We ran HISS on V substituting for Te in Li2MnTeO6 (R3) (1 in 4) (remark: doubtful: the run may have ended in a false, metastable or unconverged electronic or spin state) and found that its calculated maximum bandgap in the neighbourhood of the Fermi energy is 2.381 eV and its calculated highest occupied to lowest unoccupied eigenvalue gap is 0.000 eV. We ran r2SCAN on a Bi-on-Sr substitution (Bi(Sr)) in cubic SrCa3O4 (Pm-3m) (1 in 4) (remark: doubtful: the moment doesn't fit the electron count, so bands are partly filled on this k-mesh) and found that its calculated maximum bandgap in the neighbourhood of the Fermi energy is 3.059 eV and its calculated highest occupied to lowest unoccupied eigenvalue gap is 0.000 eV. When monoclinic CuAlSTe (Cc) is calculated with MS0, the calculated maximum bandgap in the neighbourhood of the Fermi energy is 1.862 eV and the calculated highest occupied to lowest unoccupied eigenvalue gap is 1.862 eV. We ran PBEsol on a Na-on-Ge substitution (Na(Ge)) in pyrochlore indium digermanate (1 in 8) and found that its calculated maximum bandgap in the neighbourhood of the Fermi energy is 1.153 eV and its calculated highest occupied to lowest unoccupied eigenvalue gap is 0.000 eV. When undoped In2Ge2O7 (C2/m) is measured, the band gap is 4.43 eV. When orthorhombic PbTi2SnO6 (Amm2) is calculated with HSE06, the calculated maximum bandgap in the neighbourhood of the Fermi energy is 2.371 eV and the calculated highest occupied to lowest unoccupied eigenvalue gap is 2.371 eV. When a S-on-Se substitution (S(Se)) in a sheet of gallium monoselenide (GaSe) (1 in 18) is calculated with PBE0@PBE, the calculated maximum bandgap in the neighbourhood of the Fermi energy is 3.537 eV and the calculated highest occupied to lowest unoccupied eigenvalue gap is 3.537 eV. We ran r2SCANh on a P-on-Cu substitution (P(Cu)) in cuprite (red copper oxide) (1 in 32) (remark: doubtful) and found that its calculated maximum bandgap in the neighbourhood of the Fermi energy is 0.496 eV and its calculated highest occupied to lowest unoccupied eigenvalue gap is 0.496 eV. Experimentally, undoped Cu2O (Pn-3m) has a band gap of 2.0 eV (0 K). When MgTl2SnTe4 (I-42m) is calculated with MS-B86bl, the calculated maximum bandgap in the neighbourhood of the Fermi energy is 0.761 eV and the calculated highest occupied to lowest unoccupied eigenvalue gap is 0.761 eV. We ran DD-RSH-CAM on tetragonal aluminium monoxycarbide (Al2CO) (I-42d) and found that its calculated maximum bandgap in the neighbourhood of the Fermi energy is 3.317 eV and its calculated highest occupied to lowest unoccupied eigenvalue gap is 3.317 eV. We ran mBJ on Sb substituting for Ta in ZnTa2O6 (P42/mnm) (1 in 8) and found that its calculated maximum bandgap in the neighbourhood of the Fermi energy is 4.233 eV and its calculated highest occupied to lowest unoccupied eigenvalue gap is 4.233 eV. As measured, undoped ZnTa2O6 (Pbcn) has a band gap of 4.36 eV. When cubic BeZn3Te4 (P-43m) is calculated with HSE06, the calculated maximum bandgap in the neighbourhood of the Fermi energy is 2.712 eV and the calculated highest occupied to lowest unoccupied eigenvalue gap is 2.712 eV. We ran rVV10 on a neutral Au vacancy in AuInTe2 (Pbcn) (32-atom cell) and found that its calculated maximum bandgap in the neighbourhood of the Fermi energy is 0.341 eV and its calculated highest occupied to lowest unoccupied eigenvalue gap is 0.000 eV. When Fe substituting for Ga (next to 4 N) in Ga5AlN4P2 (R3) (1 in 10) is calculated with HSE03, the calculated maximum bandgap in the neighbourhood of the Fermi energy is 1.292 eV, the calculated highest occupied to lowest unoccupied eigenvalue gap is 1.292 eV, the total spin magnetic moment of the cell is 5 μB and the highest spin magnetic moment among all atomic sites is 4.035 μB. When alpha-tellurium(IV) oxide (P4_12_12) is calculated with DD-r2SCANH, the calculated maximum bandgap in the neighbourhood of the Fermi energy is 4.827 eV and the calculated highest occupied to lowest unoccupied eigenvalue gap is 4.827 eV. Experiment gives TeO2 (P41212) an optical gap of 3.75 eV (α). We ran r2SCAN+rVV10 on a S-on-P substitution (S(P)) (site 1 of 3) in trigonal Al2B6N5P3 (P3m1) (8.33% S) (remark: doubtful: the moment doesn't fit the electron count, so bands are partly filled on this k-mesh) and found that its calculated maximum bandgap in the neighbourhood of the Fermi energy is 0.344 eV and its calculated highest occupied to lowest unoccupied eigenvalue gap is 0.000 eV. We ran HSE06 on a neutral Hg vacancy (site 2 of 3) in Cd2Hg3ZnSe6 (P3m1) (36-atom cell) and found that its calculated maximum bandgap in the neighbourhood of the Fermi energy is 0.612 eV, its calculated highest occupied to lowest unoccupied eigenvalue gap is 0.000 eV and its highest spin magnetic moment among all atomic sites is 0.065 μB. We ran HSE06 on hexagonal RbPbAs (P6_3mc) and found that its calculated maximum bandgap in the neighbourhood of the Fermi energy is 0.640 eV and its calculated highest occupied to lowest unoccupied eigenvalue gap is 0.640 eV. When S substituting for Br in a sheet of LaBrI2 (1 in 8) is calculated with r2SCAN, the calculated maximum bandgap in the neighbourhood of the Fermi energy is 2.103 eV and the calculated highest occupied to lowest unoccupied eigenvalue gap is 0.752 eV. When Au substituting for Cu (site 2 of 2) in Cu2ZnSnS4 (I-4) (1 in 8) is calculated with r2SCAN, the calculated maximum bandgap in the neighbourhood of the Fermi energy is 0.416 eV and the calculated highest occupied to lowest unoccupied eigenvalue gap is 0.416 eV. We ran r2SCAN on a Ta-on-Sr substitution (Ta(Sr)) in tetragonal strontium hafnium oxide (I4/mcm) (1 in 8) and found that its calculated maximum bandgap in the neighbourhood of the Fermi energy is 3.100 eV and its calculated highest occupied to lowest unoccupied eigenvalue gap is 0.938 eV. Experiment gives undoped SrHfO3 (cubic perovskite, Pm-3m) a band gap of 6.1 eV. We ran CAM-B3LYP on Pb substituting for Ge in rutile GeO2 (P42/mnm) (1 in 8) and found that its calculated maximum bandgap in the neighbourhood of the Fermi energy is 6.076 eV and its calculated highest occupied to lowest unoccupied eigenvalue gap is 6.076 eV. When undoped GeO2 (rutile, P42/mnm) is measured, the band gap is 4.68 eV. When a S-on-P substitution (S(P)) in tetragonal CuAl3P2Se2 (P-4m2) (1 in 8) is calculated with PBEsol, the calculated maximum bandgap in the neighbourhood of the Fermi energy is 0.653 eV and the calculated highest occupied to lowest unoccupied eigenvalue gap is 0.000 eV. When a Pt-on-Ge substitution (Pt(Ge)) in ilmenite-type zinc metagermanate (1 in 8) is calculated with LDA, the calculated maximum bandgap in the neighbourhood of the Fermi energy is 1.856 eV and the calculated highest occupied to lowest unoccupied eigenvalue gap is 1.856 eV. When V substituting for Ti in Gd2Ti2O7 (Fd-3m) (1 in 8) is calculated with HSE06 (remark: doubtful), the calculated maximum bandgap in the neighbourhood of the Fermi energy is 2.952 eV. When undoped Gd2Ti2O7 (cubic pyrochlore, Fd-3m) is measured, the band gap is 3.5 eV. When a 2D form of Hf2Sn2PtSe10 is calculated with vdW-DF-C09, the calculated maximum bandgap in the neighbourhood of the Fermi energy is 0.880 eV and the calculated highest occupied to lowest unoccupied eigenvalue gap is 0.880 eV. We ran HSE06 on an In-on-Zn substitution (In(Zn)) in monoclinic Sr2ZnTeO6 (C2/m) (1 in 4) and found that its calculated maximum bandgap in the neighbourhood of the Fermi energy is 2.822 eV and its calculated highest occupied to lowest unoccupied eigenvalue gap is 0.000 eV. Experimentally, undoped Sr2ZnTeO6 (C2/m) has a band gap of 4.14 eV (powder, 298 K, diffuse reflectance). We ran rMS-RPBEl on a Sb-on-As substitution (Sb(As)) in trigonal Al4P3As (P3m1) (1 in 4) and found that its calculated maximum bandgap in the neighbourhood of the Fermi energy is 1.525 eV and its calculated highest occupied to lowest unoccupied eigenvalue gap is 1.525 eV. When a neutral Ge antisite on the Sb site (Ge(Sb)) in trigonal Sc2GeSb2Te7 (P-3m1) (36-atom cell) is calculated with r2SCAN+rVV10, the calculated maximum bandgap in the neighbourhood of the Fermi energy is 0.304 eV and the calculated highest occupied to lowest unoccupied eigenvalue gap is 0.000 eV. We ran HISS on a neutral K antisite on the Cs site (K(Cs)) in orthorhombic CsKCdSn (Amm2) (32-atom cell) and found that its calculated maximum bandgap in the neighbourhood of the Fermi energy is 0.480 eV and its calculated highest occupied to lowest unoccupied eigenvalue gap is 0.480 eV. We ran HSEsol on a neutral Cd antisite on the Te site (Cd(Te)) (next to 4 Cd) in rhombohedral Cd5Zn3Se6Te2 (R3m) (48-atom cell) and found that its calculated maximum bandgap in the neighbourhood of the Fermi energy is 0.452 eV and its calculated highest occupied to lowest unoccupied eigenvalue gap is 0.452 eV. When a S-on-Se substitution (S(Se)) (site 2 of 4) in monoclinic In7GaTe4Se4 (Pm) (25% S) is calculated with MS1, the calculated maximum bandgap in the neighbourhood of the Fermi energy is 0.432 eV and the calculated highest occupied to lowest unoccupied eigenvalue gap is 0.432 eV. When Ag substituting for S in S (P3221) (1 in 54) is calculated with M08-SO (remark: doubtful), the calculated maximum bandgap in the neighbourhood of the Fermi energy is 3.358 eV. Experimentally, undoped S (Fddd) has a band gap of 2.5 eV.